- Ti2Nb2CrN5 (space group R-3m), R-3m order with 29% unlike pairs: DFT-PBEsol total magnetic moment per atom 0.2 Bohr magnetons per atom
- CrCo4Ga3 (space group P4/mmm), at 12 GPa: HISS total magnetic moment per atom 0.7 Bohr magnetons per atom; vs measured: CoCr0.25Ga0.75 (alloy) at ambient pressure: saturation moment per atom 0.35 μB (0 K, quenched, bulk magnetic measurements)
- KSmO2 (space group No. 166): DFT-HSE06 total magnetic moment per atom 1.2 Bohr magnetons per atom
- VSeTe (space group No. 156): rVV10 total magnetic moment per atom 0.4 Bohr magnetons per atom
- UPt2Ge2 (space group I4/mmm): r2SCAN-L total magnetic moment per atom 0.0 Bohr magnetons per atom
- UPSe (space group No. 129), +2.4% [001] uniaxial strain, lateral dimensions fixed: DFT (LDA) total magnetic moment per atom 0.7 Bohr magnetons per atom; vs measured: unstrained UPSe (I4/mmm): saturation moment per atom 0.3433 μB (5 K, spontaneous moment from easy-axis magnetisation)
- MnGe2 (space group No. 123), ferromagnetic: DFT-r2SCAN total magnetic moment per atom 1.0 Bohr magnetons per atom
- titanium nitride (space group No. 187): OFR2 total magnetic moment per atom 0.3 Bohr magnetons per atom
- iron diboride (space group No. 191): DFT (LDA) total magnetic moment per atom 0.2 Bohr magnetons per atom
- Gd4BiSbS4 (space group No. 123): DFT-HSE06 total magnetic moment per atom 2.8 Bohr magnetons per atom
- MnN2S2 (space group No. 164): DFT-PBEsol total magnetic moment per atom 0.6 Bohr magnetons per atom
- NiPd2Fe (space group No. 123), (001)-plane biaxial strain: +1%: HSE03 total magnetic moment per atom 1.3 Bohr magnetons per atom
- FeNiSi (space group No. 194): mBEEF total magnetic moment per atom 0.8 Bohr magnetons per atom
- Co5PdPt2 (space group No. 160): DFT-PBEsol total magnetic moment per atom 1.2 Bohr magnetons per atom
- Li3ReH6 (space group No. 225): SCAN total magnetic moment per atom 0.2 Bohr magnetons per atom
- MnCu5As (space group No. 123), at 5 GPa: DFT-r2SCAN total magnetic moment per atom 0.6 Bohr magnetons per atom
- KNaMnH6 (space group No. 131): DFT (LDA) total magnetic moment per atom 0.3 Bohr magnetons per atom
- SrFe2Se4 (space group No. 87): v2-sregTM total magnetic moment per atom 0.6 Bohr magnetons per atom